DFT results

| Crystal | Space group | System | Theory | Remark | Calculated bandgap [eV] | measured |
|---|---|---|---|---|---|---|
| monoclinic Ge2In2STe4 | Cm | at 4 GPa | r²SCAN+rVV10 | - | 0.00 | - |
| 1T-hafnium diselenide | P-3m1 | - | LDA | doubtful: the gap is so narrow that the bands may be crossed or inverted | 0.12 | band gap 1.1 eV |
| LiBeBi | P63/mmc | - | PBE | - | 0.80 | - |
| cubic LaMg | Pm-3m | on the lattice of LaHg | revPBE | - | 0.00 | unstrained LaMg (Pm-3m): band gap 0 eV (a metal, no gap) |
| HfZrO3Se | Pmm2 | - | PBE0@PBE | - | 2.70 | - |
| trigonal GeBiSb3Te7 | P3m1 | +2% biaxial strain in the (0001) plane | GLLB-SC | - | 0.33 | - |
| trigonal Ga2AlBAs4 | P3m1 | -3% uniaxial strain along [1-100] | PBEsol | - | 0.00 | - |
| tetragonal KCuTiN2 | P-4m2 | +0.5% biaxial strain in the (001) plane | GW (G0W0 from LDA) | - | 1.57 | - |